First-principles data

At the DFT (PBE) level, cubic BaTiO3 (space group Pm-3m) (+1.5% uniaxial strain along [001]) shows an atomic volume of 13.3 Å³/atom. Experimentally, unstrained BaTiO3 (Pm-3m) has a volume of 12.89 Å³/atom (diffraction).

According to DFT-LDA, Na2CaSe2 (space group Ibam) has an atomic volume of 28.5 Å³/atom.

According to DFT-LDA, MoB (space group I4_1/amd) has an atomic volume of 10.0 Å³/atom. In experiments on MoB (I41/amd), the volume is 10.23 Å³/atom (diffraction).

According to PET-OMat-S+D3(BJ) (machine-learned potential), β-InSe (space group P6_3/mmc) has an atomic volume of 29.5 Å³/atom.

At the DFT (PBEsol) level, Zr3Cu (space group Pm-3m) ([111] axis strained uniaxially by -0.5%) shows an atomic volume of 19.2 Å³/atom.

According to EAM (force field), W2Mo5 (space group C2/m) has an atomic volume of 15.8 Å³/atom.

According to GFN1-xTB (tight binding), AlAs ((110) plane strained biaxially by +0.8%) has an atomic volume of 21.9 Å³/atom. In experiments on unstrained AlAs (F-43m), the volume is 22.67 Å³/atom (diffraction).

According to rigid-ion Morse (force field), Sr2ZrTiO6 (space group Pmm2) (remark: doubtful) has an atomic volume of 13.3 Å³/atom.

At the rev-vdW-DF2 level, PbCdSSe (space group R3m) ((0001) plane strained biaxially by -1.5%) shows an atomic volume of 24.2 Å³/atom.

According to PET-OMAD-S (machine-learned potential), ScCu2PS2 (space group I4/mmm) has an atomic volume of 17.7 Å³/atom.

According to DFT (PBE), SiC (space group P6_3/mmc) has an atomic volume of 8.5 Å³/atom. Experimentally, SiC (R3m) has a volume of 10.34 Å³/atom (diffraction).

According to DFT (PBE), TiMo3N4 (space group P-6m2) has an atomic volume of 10.0 Å³/atom.

According to DFT (PBEsol), orthorhombic PtSi (space group Pnma) (at 1.5 GPa) has an atomic volume of 14.8 Å³/atom. In the lab, PtSi (Pnma) at ambient pressure shows a volume of 14.95 Å³/atom (diffraction).

At the DFT (PBEsol) level, HfTiSiGe (space group Pm) shows an atomic volume of 16.3 Å³/atom.

According to DFT (PBE), antifluorite Mg2Ge (space group Fm-3m) (at 1 GPa) has an atomic volume of 21.6 Å³/atom.

According to PET-OMAD-S (machine-learned potential), ordered Ta0.4Nb0.6N (space group R-3m) has an atomic volume of 10.5 Å³/atom.

According to Stillinger-Weber (force field), Cd2Zn2S3Se (space group P3m1) has an atomic volume of 23.1 Å³/atom.

According to rigid-ion Morse (force field), BaSrTi2O6 (space group Pmm2) (remark: doubtful) has an atomic volume of 12.4 Å³/atom.

According to PET-OMat-S (machine-learned potential), Cd2Bi (space group P6/mmm) has an atomic volume of 26.9 Å³/atom.

According to DFT (PBE), FeTi2S2Se2 (space group C2/m) (at p = 10 GPa) has an atomic volume of 15.2 Å³/atom.

According to PBE+D3(BJ), BiI (space group P6_3/mmc) has an atomic volume of 45.8 Å³/atom. As measured, BiI (C2/m) has a volume of 39.31 Å³/atom (diffraction).

At the DFT (PBE) level, SnGe2Te3 (space group P-3m1) shows an atomic volume of 28.8 Å³/atom.

At the DFT-LDA level, hexagonal WO3 (space group P6/mmm) shows an atomic volume of 14.7 Å³/atom. In the lab, WO3 (P6/mmm) shows a volume of 14.99 Å³/atom (diffraction).

At the GFN1-xTB (tight binding) level, SiGe (space group P63/mmc) shows an atomic volume of 18.6 Å³/atom.